Calculated properties

rock-salt titanium(III) nitride (Fm-3m, no. 225), under biaxial strain of -0.75% in the (110) plane | PBE (remark: without LO-TO splitting) | highest zone-center phonon frequency: 528 cm-1
boron nitride (Fmm2, no. 42), -1.2% axial strain in the [100] direction | LDA (remark: without LO-TO splitting) | highest zone-center phonon frequency: 1429 cm-1; vs experiment: unstrained BN (hexagonal, P63/mmc): highest zone-centre phonon = 1370 cm⁻¹ (Lorentz oscillator parameters from literature infrared data)
TiO2 (Fd-3m), at 4.5 GPa | PBE (remark: without LO-TO splitting) | highest zone-center phonon frequency: 1036 cm-1; vs experiment: TiO2 (rutile, P42/mnm) at ambient pressure: highest zone-centre phonon = 826 cm⁻¹ (Raman-active B2g mode)
ScCu2GaO4 (P-3m1, no. 164), under biaxial strain of +3% in the (0001) plane, other dimensions fixed | MACE-MPA-0 (machine-learned potential) (remark: without LO-TO splitting) | highest zone-center phonon frequency: 645 cm-1
In3AsSb2 (Imm2, no. 44), at p = 2 GPa | PET-OMat-S (machine-learned potential) (remark: without LO-TO splitting) | highest zone-center phonon frequency: 209 cm-1
CsCl-type ruthenium monosilicide | SevenNet-0 (machine-learned potential) (remark: without LO-TO splitting) | highest zone-center phonon frequency: 265 cm-1
NiTiSb (F-43m, no. 216), lattice parameters set to NiMnSb values | AM05 (remark: without LO-TO splitting) | highest zone-center phonon frequency: 242 cm-1
LuLaTa2O8 (P2, no. 3) | MACE-MPA-0 (machine-learned potential) (remark: without LO-TO splitting) | highest zone-center phonon frequency: 772 cm-1
Mg2PI (R3m, no. 160) | PBE+D3 (remark: without LO-TO splitting) | highest zone-center phonon frequency: 401 cm-1
CsCl-type CoGa, under biaxial strain of -3% in the (001) plane | PBEsol (remark: doubtful: differences from other cells or methods may come from unequal k-meshes, smearings or other settings; without LO-TO splitting) | highest zone-center phonon frequency: 260 cm-1
LiLaV2O7 (I-4m2, no. 119) | PET-OMat-S (machine-learned potential) (remark: without LO-TO splitting) | highest zone-center phonon frequency: 946 cm-1
LiGaTi2O6 (P4/mmm, no. 123) | SevenNet-0 (machine-learned potential) (remark: without LO-TO splitting) | highest zone-center phonon frequency: 783 cm-1
TaNbP2 (Imm2, no. 44), under biaxial strain of +2.4% in the (010) plane | PBE (remark: without LO-TO splitting) | highest zone-center phonon frequency: 378 cm-1
CsInMoS4 (F-43m, no. 216) | PBEsol (remark: without LO-TO splitting) | highest zone-center phonon frequency: 441 cm-1
VAl2 (P6/mmm, no. 191) | LDA (remark: without LO-TO splitting) | highest zone-center phonon frequency: 422 cm-1
GeSi3O8 (Immm, no. 71), at p = 4 GPa | PBEsol (remark: without LO-TO splitting) | highest zone-center phonon frequency: 922 cm-1
SiO2 (Fd-3m), -0.5% biaxial strain in the (111) plane | PET-OMAD-S+D3(BJ) (machine-learned potential) (remark: without LO-TO splitting) | highest zone-center phonon frequency: 1200 cm-1; vs experiment: unstrained SiO2 (rutile (stishovite), P42/mnm): highest zone-centre phonon = 967 cm⁻¹ (Raman scattering)
IrRhCu6 (P-6m2, no. 187) | PET-OMat-S (machine-learned potential) (remark: without LO-TO splitting) | highest zone-center phonon frequency: 244 cm-1
lanthanum sesquioxide (P-3m1, no. 164), under biaxial strain of +2.4% in the (10-10) plane, other dimensions fixed | PET-MAD-S 1.6 (machine-learned potential) (remark: without LO-TO splitting) | highest zone-center phonon frequency: 413 cm-1; vs experiment: unstrained La2O3 (P-3m1): highest zone-centre phonon = 408 cm⁻¹ (single crystal, Raman spectroscopy)
InGaAs2 (P3m1), -1.5% biaxial strain in the (0001) plane | LDA (remark: without LO-TO splitting) | highest zone-center phonon frequency: 260 cm-1
ZrSi3 (I4/mmm, no. 139) | PET-MAD-S 1.6 (machine-learned potential) (remark: without LO-TO splitting) | highest zone-center phonon frequency: 341 cm-1
CsCl-type ruthenium monoaluminide | r²SCAN (remark: without LO-TO splitting) | highest zone-center phonon frequency: 324 cm-1
germanium(II) selenide, 2D sheet, ε_biax = +1% in plane | PBE (remark: without LO-TO splitting) | highest zone-center phonon frequency: 233 cm-1
Cd6S5Se (P3m1, no. 156) | PET-MAD-S 1.6+D3(BJ) (machine-learned potential) (remark: without LO-TO splitting) | highest zone-center phonon frequency: 303 cm-1